| formula | symmetry | functional | volume at 300 K with vibrations by a learned potential [Å³ per atom] | experiment |
|---|---|---|---|---|
| Cu3 Te3 Y1 | R-3 | a learned potential, at 300 K with vibrations, on a structure that the potential relaxed and DFT didn't | 23.76 | - |
| CuF2 | Pbca | a learned potential, at 300 K with vibrations, on a structure that the potential relaxed and DFT didn't | 10.98 | CuF2 (P21/c): volume 11.57 Å³/atom (diffraction) |
| Nb2 Sc1 Sn3 Zr3 | P6_3/mcm | a learned potential, at 300 K with vibrations, on a structure that the potential relaxed and DFT didn't | 20.82 | - |
| Hf2 Nb1 Zn1 | Fm-3m | a learned potential, at 300 K with vibrations, on a structure that the potential relaxed and DFT didn't | 19.04 | - |
| Ni1 Si1 Y1 | Pnma | a learned potential, at 300 K with vibrations, on a structure that the potential relaxed and DFT didn't | 17.04 | - |
| Pd2Al | Pnma | a learned potential, at 300 K with vibrations, on a structure that the potential relaxed and DFT didn't | 14.22 | - |
| PrPd2Hg4Tl3 | I-4m2 | a learned potential, at 300 K with vibrations, on a structure that the potential relaxed and DFT didn't | 23.42 | - |
| Nb1 Zn3 Zr4 | Im-3m | a learned potential, at 300 K with vibrations, on a structure that the potential relaxed and DFT didn't | 18.97 | - |
| Co3 Ge7 | Im-3m | a learned potential, at 300 K with vibrations, on a structure that the potential relaxed and DFT didn't | 14.63 | - |
| Li3 Tl7 | P6_3mc | a learned potential, at 300 K with vibrations, on a structure that the potential relaxed and DFT didn't | 24.25 | - |
| Y4Sb3 | I-43d | a learned potential, at 300 K with vibrations, on a structure that the potential relaxed and DFT didn't | 27.24 | volume 26.47 Å³/atom (diffraction) |
| Cu3 Ni1 P2 | Pn-3m | a learned potential, at 300 K with vibrations, on a structure that the potential relaxed and DFT didn't | 13.31 | - |